Calculations on BaCF in C2/m ([100]–[010] shear strain: +4.5%) with mBJ (remark: doubtful) yield a m_h* (harmonic average over directions) of 6.728 m0.

With rev-vdW-DF2, we obtain for CSe in Pnma (at 0.5 GPa) a volume of 23.6 Å³ per atom.

Calculations on Fe2Ir4Ni3 in C2/m with DFT-LDA (remark: not the ground state) yield a mean density of states in a window of roughly ±0.2 eV centred on E_F of 1.272 states/eV per atom, a spin polarization near E_F of 2.74 % and a highest spin moment of any atom of 1.858 μB.

With HSE06+D3(BJ), we obtain for C5H5NO3S in P2_1/c (at 2 GPa) (remark: without LO-TO splitting) a highest optical phonon frequency at Γ of 3304 cm-1.

With HSE06 hybrid DFT, we obtain for titanium tritelluride in P4/mmm (biaxial ε_∥ = -2%, (110) plane) a net magnetic moment μ of 0.49 μB per atom.

With r2SCAN+D3(BJ), we obtain for HfZrSeO5 in Pm (-0.5% [010] uniaxial strain) an effective mass of electrons of 0.55 m0.

With r2SCAN meta-GGA, we obtain for Ba2Li6In in P-3m1 a mean density of states in a window of roughly ±0.2 eV centred on E_F of 0.493 states/eV per atom.

Calculations on Bi3RuTi2O9 in P-3m1 with GAM yield a calculated electronic band gap of 0.00 eV.

With evGW0@PBEsol, we obtain for ordered Sn0.5Si0.5N in Ima2 (at 10 GPa) a calculated electronic band gap of 0.70 eV.

Calculations on CoNi3Cu2 in P-3m1 with HSEsol yield a volume of 11.1 Å³ per atom.

Calculations on Ni5AgIn9 in P31m (biaxial ε_∥ = +1%, (0001) plane) with r2SCAN meta-GGA yield a mean density of states in a window of roughly ±0.4 eV centred on E_F of 0.303 states/eV per atom and a direction-averaged in-plane stress σ_ip (positive for tension) of 1.860 GPa.

With r2SCAN meta-GGA, we obtain for RhCo in C2/m a mean density of states in a window of roughly ±0.2 eV centred on E_F of 1.050 states/eV per atom, a mean Fermi velocity ⟨v_F⟩ of 3.355 10⁵ m/s, a spin polarization near E_F of -42.59 % and a highest spin moment of any atom of 2.085 μB.

With MACE-MPA-0 (machine-learned potential), we obtain for Zr4MoCN4 in Imm2 a shear modulus (VRH average) of 123.5 GPa, a Young's modulus E in the Hill approximation of 319.1 GPa, a polycrystalline Poisson's ratio ν (Hill average) of 0.292, a polycrystalline longitudinal elastic wave velocity v_l of 7.579 km s⁻¹, an isotropic aggregate V_S of 4.107 km s⁻¹ and a θ_D from elastic constants of 596.0 K.

Calculations on Pb3Cd2S3Te2 in R3m with r2SCAN meta-GGA yield a heat of formation of -0.56 eV per atom.

Calculations on MoV2Ge in Ama2 with GGA-PBEsol yield a mean density of states in a window of roughly ±0.2 eV centred on E_F of 0.695 states/eV per atom.

With HSE06 hybrid DFT, we obtain for BaSbH in P1 (ε_biax = +3% in the (010) plane, all other strains zero) a calculated direct band gap of 1.103 eV.

Calculations on CB4Cl6O in R3m (at 1 GPa) with r2SCAN+D3(BJ) (remark: doubtful) yield a m_h* (harmonic average over directions) of 5.683 m0.

Calculations on titanyl fluoride in C2/c with PBEsol+DMFT yield a calculated electronic band gap of 3.39 eV. Experiment gives TiOF2 (cubic, Pm-3m) a band gap of 2.97 eV (powder, UV-Vis diffuse reflectance).

With r2SCAN50, we obtain for thortveitite-type scandium digermanate in C2/m (at 12 GPa) a strong-absorption onset (α = 10 μm⁻¹) of 10.41 eV, a reflectivity R(λ = 589 nm) of 6.285 %, an optical constant n at 589 nm of 1.669, a k (589 nm) of 0.000, an optical constant n at 193 nm of 1.775 and a k (193 nm) of 0.000. When Sc2Ge2O7 (C2/m) at ambient pressure is measured, the refractive index is 1.847.

With GGA-PBEsol, we obtain for Ba2CuPd3Zn4 in C222 a heat of formation of -0.36 eV per atom.

With rev-vdW-DF2, we obtain for cinnabar-type mercury monoxide (biaxial ε_∥ = -0.75%, (10-10) plane) (remark: doubtful: the differences between the cells may be largely numerical noise or rounding) an effective mass of electrons of 1.75 m0.

With WC, we obtain for TaNiGa in P-62m a mean density of states in a window of roughly ±0.2 eV centred on E_F of 0.480 states/eV per atom.

With GGA-PBEsol, we obtain for Gd3Se2F4 in I4/mmm a C13 of 57.77 GPa, a C33 of 130.3 GPa, a C44 of 24.68 GPa, a highest spin moment of any atom of 6.746 μB, a polycrystalline Poisson's ratio ν (Hill average) of 0.308 and a polycrystalline longitudinal elastic wave velocity v_l of 4.252 km s⁻¹.

With r2SCAN meta-GGA, we obtain for ordered In0.25Al0.75N in R3m a C33 of 426.5 GPa, a C44 of 80.91 GPa, a polycrystalline Poisson's ratio ν (Hill average) of 0.273, a Vickers hardness (empirical model) of 15.19 GPa, a polycrystalline longitudinal elastic wave velocity v_l of 8.464 km s⁻¹ and an isotropic aggregate V_S of 4.732 km s⁻¹.